{"compound": "α-LiAlO2", "space_group": "R-3m", "system": "+1.6% biaxial strain in the (11-20) plane", "method": "PBEsol", "incompressibility [GPa]": 132}
{"compound": "NaNbO3", "space_group": "R3c", "method": "PET-OMAD-S (machine-learned potential)", "incompressibility [GPa]": 111, "expt.": "NaNbO3 (Pbcm): bulk modulus 157.5 GPa (298 K)"}
{"compound": "Ti-Ru-Cu compound Ti₂RuCu", "space_group": "P4mm, No. 99", "method": "PBEsol", "incompressibility [GPa]": 170}
{"compound": "rock-salt ScN", "method": "PBEsol", "incompressibility [GPa]": 214, "expt.": "bulk modulus 221 GPa (powder, synchrotron XRD in a diamond anvil cell to 53.9 GPa)"}
{"compound": "FeSi-type PdGa", "method": "PET-OMAD-S (machine-learned potential)", "incompressibility [GPa]": 143}
{"compound": "antifluorite Na₂Se", "method": "PET-OMAD-S (machine-learned potential)", "incompressibility [GPa]": 23}
{"compound": "Sr-Al compound SrAl₄", "space_group": "Fmmm, No. 69", "method": "PET-OMAD-S (machine-learned potential)", "incompressibility [GPa]": 52}
{"compound": "rock-salt LaSe", "space_group": "Fm-3m", "method": "PBEsol", "incompressibility [GPa]": 78, "expt.": "bulk modulus 74 GPa"}
{"compound": "inverse perovskite Ca₃NTl", "method": "PET-OMAD-S (machine-learned potential)", "incompressibility [GPa]": 52}
{"compound": "ordered Ga₀.₇₅Al₀.₂₅P", "space_group": "P3m1, No. 156", "method": "PBEsol", "incompressibility [GPa]": 85}
{"compound": "antifluorite Rb₂Se", "method": "PBEsol", "incompressibility [GPa]": 15}
{"compound": "dolomite-type SrB₂SnO₆", "space_group": "R3̄, No. 148", "method": "PBEsol", "incompressibility [GPa]": 114}
{"compound": "B3SbAs2", "space_group": "Imm2", "method": "PET-OMAD-S (machine-learned potential)", "incompressibility [GPa]": 120}
{"compound": "tantalum vanadium nitride Ta₂VN₃", "space_group": "P6̄m2, No. 187", "method": "PET-OMat-S (machine-learned potential)", "incompressibility [GPa]": 325}
{"compound": "ordered Al₀.₇₅Ga₀.₂₅P", "space_group": "P4̄3m, No. 215", "method": "PBEsol", "incompressibility [GPa]": 87}
{"compound": "Cu2AlGaSe4", "space_group": "I-4", "method": "PET-OMAD-S (machine-learned potential)", "incompressibility [GPa]": 69}
{"compound": "Ca3MgS4", "space_group": "Pm-3m", "method": "PBEsol", "incompressibility [GPa]": 65}
{"compound": "MnP-type PdSi", "space_group": "Pnma, No. 62", "method": "PBEsol", "incompressibility [GPa]": 172}
{"compound": "Zn₂HgSSe₂", "space_group": "I4̄m2, No. 119", "method": "PBEsol", "incompressibility [GPa]": 64}
{"compound": "cubic AlN", "space_group": "F4̄3m, No. 216", "method": "PBEsol", "incompressibility [GPa]": 202, "expt.": "AlN (wurtzite, P63mc): bulk modulus 210 GPa (derived from measured elastic constants)"}
{"compound": "CdZnSSe", "space_group": "R3m, No. 160", "method": "PBEsol", "incompressibility [GPa]": 61}
{"compound": "beryllium telluride BeTe", "space_group": "F4̄3m, No. 216", "method": "PET-OMAD-S (machine-learned potential)", "incompressibility [GPa]": 58, "expt.": "bulk modulus 66.8 GPa"}
{"compound": "Co-Ag-Al compound CoAgAl₂", "space_group": "Fm3̄m, No. 225", "method": "PET-OMat-S (machine-learned potential)", "incompressibility [GPa]": 129}
{"compound": "cesium hafnium iodide Cs₂HfI₆", "space_group": "Fm3̄m, No. 225", "method": "PBEsol", "incompressibility [GPa]": 11}